DFT-r2SCAN gives Al3 Ru2 [I4/mmm, no. 139] a ΔEf of -0.8 eV per atom. DFT-PBEsol predicts that HfNbC2 [I41/amd] has a ΔEf of -0.8 eV per atom. AM05 predicts that Ni2 P2 Y1 [I4/mmm, no. 139] has a ΔEf of -1.1 eV per atom. PW91 gives Cd2 Li5 [R-3m, no. 166] a ΔEf of -0.2 eV per atom. As measured, TaC (Fm-3m) has a formation enthalpy of -34.3 kcal/mol (298 K). MACE-MPA-0 (machine-learned potential) predicts that rock-salt tantalum carbide has a ΔEf of -0.6 eV per atom. MACE-MPA-0 (machine-learned potential) predicts that HfTaC2 [P4/mmm] has a ΔEf of -0.9 eV per atom. In the lab, MoC (P-6m2) shows a formation enthalpy of -8.4 kJ/mol, or -0.0435 eV/atom (simple hexagonal, 298 K). DFT-PBE gives γ-MoC [P-6m2] a ΔEf of -0.2 eV per atom. DFT-PBEsol predicts that Ir1 Ru1 [P4/mmm, no. 123] has a ΔEf of 0.0 eV per atom. MACE-MPA-0 (machine-learned potential) gives Heusler TiPd₂Sn a ΔEf of -0.6 eV per atom. rSCAN predicts that Ru3Pd [Pm-3m] (remark: doubtful: it includes the strain energy of another functional's geometry) has a ΔEf of 0.3 eV per atom. MACE-MPA-0 (machine-learned potential) predicts that VNbCN [Pmm2] has a ΔEf of -0.6 eV per atom. DFT (LDA) gives C1 Hf4 N3 [Pm-3m, no. 221] (remark: doubtful: it includes the strain energy of another functional's geometry) a ΔEf of -2.1 eV per atom. Measurements on Ag3 Sn1 (ε, Pmmn) find a formation enthalpy of -16.7 kJ/mol, or -0.0433 eV/atom (298 K, nominal composition Ag0.744Sn0.256, tin solution calorimetry). DFT-r2SCAN gives Ag3 Sn1 [Pm-3m, no. 221] (remark: doubtful: it includes the strain energy of another functional's geometry) a ΔEf of 0.1 eV per atom. Measurements on In2 Li3 (R-3m) find a formation enthalpy of -130.5 kJ/mol (298 K, solution calorimetry in liquid tin). SCAN predicts that In2 Li3 [R-3m, no. 166] (remark: doubtful: it includes the strain energy of another functional's geometry) has a ΔEf of -0.4 eV per atom. PET-OMat-S (machine-learned potential) predicts that C1 P2 Sr1 [R-3m, no. 166] has a ΔEf of -0.1 eV per atom. DFT-PBE predicts that N1 Nb1 Ti1 [P3m1, no. 156] has a ΔEf of -1.3 eV per atom.